First-principles data

[TPSS] SrSiSb [R3, rhombohedral]: calculated energy band gap = 0.0 eV
[AM05] fcc palladium: atomic volume = 15 Å³/atom [experimental value: volume = 14.75 Å³/atom (diffraction)]
[DFT (PBEsol)] GaS, sheet: VBM depth below vacuum = 6.3 eV
[DFT (LDA)] CuBi2S4, 2D sheet, on the lattice of MnBi2S4: calculated energy band gap = 0.0 eV
[DFT (LDA)] ScIn2AlO6 [R3, rhombohedral]: formation energy from the elements = -2.9 eV atom⁻¹
[r2SCAN+D3(BJ)] ordered Ga0.5Al1.5O3 [R-3, rhombohedral]: mean electronic dielectric constant ε∞ = 3.155, long-wavelength index of refraction (isotropic average) = 1.776, birefringence Δn (ne − no) = -0.073
[DFT (PBE)] infinite-layer CaCuO2: bulk modulus B = 118 GPa [experimental value: bulk modulus = 96 GPa]
[PET-OMat-S (machine-learned potential)] ordered Mg0.5Cd0.5CuO2 [Pm, monoclinic] (remark: without LO-TO splitting): top zone-centre optical mode = 516 cm-1
[DFT (PBE)] Tl3AsSe3 [R3m], -1% biaxial strain in the (10-10) plane: directionally averaged hole effective mass (harmonic mean) = 0.684 m_0, E_strained − E_unstrained = 0.254 meV/atom, mean in-plane normal stress in the tension-positive convention = -0.165 GPa
[DFT (PBE)] Co2NiB [Pnma, orthorhombic]: unit-cell edge length a = 5.215 Å, unit-cell edge length b = 6.604 Å, lattice parameter c = 4.350 Å
[DFT (r2SCAN)] beta-pearl ash, +0.5% uniaxial strain along [010]: average electron effective mass = 0.59 m_0
[DFT (LDA)] ordered Li3OCl0.5Br0.5 [P4/mmm, tetragonal]: elastic constant C33 = 109.6 GPa, elastic constant C44 = 50.56 GPa, νH = 0.206, longitudinal sound velocity vl (polycrystalline) = 6.542 km/s, polycrystalline shear wave velocity = 3.981 km/s, ΘD (elastic) = 586.1 K